Simulation summary

## orthorhombic hafnium zinc nitride Hf3ZnN [Cmcm], (010) face
r2SCAN+rVV10 results
specific surface energy: 2.4 J/m2

## rhombohedral zinc scandium oxide Zn2Sc2O5 [R3m]
HSE06 results
clamped-ion dielectric permittivity ε(∞): 3.76
lowest zone-center optical phonon frequency: 81 cm-1
top of the phonon spectrum at Γ with the LO–TO correction applied: 783 cm-1

## monoclinic Zn2Si2SbAs3 [C2]
G0W0 with spin-orbit coupling results
calculated E_g: 1.4 eV

## orthorhombic Ti3GeO [Cmcm]
r2SCAN results
bulk modulus B: 176 GPa

## Y6BeSe5 [C2/m], (11-1) surface
r2SCAN results
electron work function: 2.4 eV

## tetragonal hafnium nickel arsenide HfNi4As2 [P4_2/mnm]
r2SCAN results
bulk modulus B: 191 GPa

## cubic Ca4SeS3 [Pm-3m], (110) face
r2SCAN results
specific surface energy: 0.8 J/m2

## tetragonal strontium niobium oxide Sr2Nb5O9 [P4/mmm], temperature: 300
self-consistent phonons (a learned potential corrected by r2SCAN, on DFT's structure as the potential relaxed it when warm) results
minimum static SCPH frequency in the supercell at room temperature with a machine-learned potential corrected to r2SCAN: 39 cm-1
lowest static phonon frequency among unit-cell-doubling modes at room temperature from SCPH using an r²SCAN-corrected interatomic potential: 39 cm-1
static ω(Γ) of the lowest optical branch at room temperature (SCPH, ML potential corrected to r2SCAN): 71 cm-1
anharmonicity measure σ including zero-point motion at room temperature from SCPH with an r2SCAN-corrected potential: 0.19
volume at room temperature from SCPH with an r2SCAN-corrected machine-learned potential: 13.07 Å^3/atom
SCPH phonon free energy at room temperature using a machine-learned potential corrected to r2SCAN: 26.8 meV per atom
experiment: volume = 12.91 Å³/atom (293 K, diffraction)